Computed values

Calculations on La2Au3AgSi4 in P-4m2 with r2SCAN yield a lattice constant a of 4.407 Å and a lattice constant c of 10.19 Å.
Calculations on a P substitutional on S (P_{S}) in LiAgAl2S4 in I-4 (1 out of 16) with PBEsol yield a substitution energy of 2.54 eV.
With rMS-RPBEl, we obtain for TaNbMoCr in F-43m a density of states within about 0.2 eV of the Fermi level of 0.757 states/eV per atom and a mean Fermi velocity of 6.075 10⁵ m/s.
With PET-OMAD-S (machine-learned potential), we obtain for a Ga substitutional on Pt (Ga_{Pt}) (site 1 of 2) in TiPt4Se10 in P-3m1 (1 out of 12) (remark: doubtful: it includes the strain energy of another functional's geometry) a substitution energy of -0.11 eV.
With HISS, we obtain for ScAgSnS3 (010) in Cmcm (20.5 Å slab) a calculated smallest direct gap of 2.275 eV.
Calculations on SnO (010) in P2_12_12_1 (5.4 Å slab) with PBEsol yield a surface energy of 0.37 J/m².
With HSE06, we obtain for a neutral vacant F site (Va_{F}) (site 3 of 3) in ZnInF5 in C2/c (28 atoms per supercell, pure elements as reference) (remark: doubtful: it includes the strain energy of another functional's geometry) a defect formation energy of 4.67 eV.
Calculations on Ac2S2Te (11-20) in P-3m1 (9.7 Å slab) with HSE06 yield an electron affinity of 2.13 eV.
Calculations on half-Heusler TbPtSb (110) (4.6 Å slab) with PBEsol yield a surface energy of 1.18 J/m².
Calculations on Co4Rh2Ni5 in P1 with PBEsol yield a net moment of 1.05 μB per atom.
Calculations on Ti2NiAu (110) in P4mm (8.9 Å slab) with r2SCAN yield a mean distance to the nearest neighbour of 2.514 Å, a distance between the film's outermost nuclei of 6.875 Å and a shortest distance between two atoms of 2.320 Å.
Calculations on Cr2AlC (11-20) in R-3m (7.0 Å slab) with HSE06 yield a calculated band gap of 0.00 eV. As measured, bulk Cr2AlC (P63/mmc) has a band gap of 0 eV (a metal, no gap).
Calculations on U2Co2Al in P4/mbm with PET-OMat-S (machine-learned potential) yield a volume of 17.0 Å³ per atom.
With optB88-vdW, we obtain for a neutral vacant Mg site (Va_{Mg}) in MgPt2Ga in I4/mmm (32-atom supercell) a density of states within about 0.4 eV of the Fermi level of 0.230 states/eV per atom.
Calculations on Si substituting for Ge (next to 4 Ni, 1 Pd and 4 Pt) in PdPtNi2Ge2 in P4mm (1 in 8) with r2SCAN+SOC yield a substitution energy of -0.79 eV.
With LDA, we obtain for P substituting for O (4-fold site) in Sr2SnO4 in Cmce (1 in 16) a net spin moment of the cell of 1 μB and a largest spin moment on one atom of 0.247 μB.
With PBEsol, we obtain for Mg2BeS2Se in I4mm a volume of 16.8 Å³ per atom.
With r2SCAN, we obtain for La5GaSe4 (100) in I4/m (14.4 Å slab) a mean distance to the nearest neighbour of 2.992 Å, a distance between the film's outermost nuclei of 13.76 Å and a shortest distance between two atoms of 2.884 Å.
Calculations on a Sc substitutional on Mo (Sc_{Mo}) in A15 Mo3Sn (1 out of 24) with PBEsol yield a substitution energy of -0.81 eV.
Calculations on CoPd6Zn in P4/mmm with r2SCAN yield a lattice constant a of 3.838 Å and a lattice constant c of 7.795 Å.
Calculations on a Mg substitutional on Pd (Mg_{Pd}) in FeSi-type PdAl (12.5% Mg substitution) with r2SCAN yield a density of states within about 0.4 eV of the Fermi level of 0.201 states/eV per atom.
Calculations on AuSn (110) in P4/mmm (19.5 Å slab) with WC yield a calculated band gap of 0.00 eV. In the lab, bulk AuSn (B8_1, P63/mmc) shows a band gap of 0 eV (a metal, no gap).
Calculations on MgScCu2Ga2 in P-3m1 with r2SCAN yield a lattice constant a of 4.258 Å, a lattice constant c of 6.106 Å, a density of 5.816 g/cm³, a mean distance to the nearest neighbour of 2.602 Å and a shortest distance between two atoms of 2.459 Å.
With GAM, we obtain for ScZrNi2 in Fm-3m an elastic constant C44 of 54.98 GPa, a Poisson's ratio (Hill average) of 0.306, a longitudinal speed of sound in a polycrystal of 5.292 km/s, a transverse speed of sound in a polycrystal of 2.796 km/s and an elastic Debye temperature of 364.3 K.
Calculations on Ir2CoNi in I-4m2 with r2SCAN yield an elastic Debye temperature of 453.1 K.
Calculations on ScTaCo2Bi2 (010) in Pmn2_1 (8.6 Å slab) with PBEsol yield a surface energy of 1.86 J/m².
With PBEsol+D3, we obtain for ordered HgSe0.5Te0.5 (110) in Pmn2_1 (12.0 Å slab) a calculated smallest direct gap of 1.076 eV.
Calculations on Zn3S2Se in P2_1 with r2SCAN yield a lattice constant a of 3.870 Å, a lattice constant b of 6.353 Å and a lattice constant c of 10.24 Å.
With r2SCAN, we obtain for Hg substituting for Zn in Zr5ZnSn3 in P63/mcm (1 in 4) a lattice constant a of 8.696 Å, a lattice constant c of 5.917 Å, a mean distance from the doped site to its 8 nearest neighbours of 2.876 Å and a change in volume per atom of 0.948 %.
Calculations on HfZr4CN4 (010) in Imm2 (6.8 Å slab) with r2SCAN+SOC yield a work function of 2.32 eV.
With r2SCAN, we obtain for a neutral Rh vacancy (site 1 of 4) in SrLa3Rh8 in R3m (36-atom cell, from the pure elements) a defect formation energy of 1.74 eV.
Calculations on Zr2Rh25 in Immm (short dopant–dopant distance) with PBEsol yield a density of states within about 0.4 eV of the Fermi level of 1.232 states/eV per atom.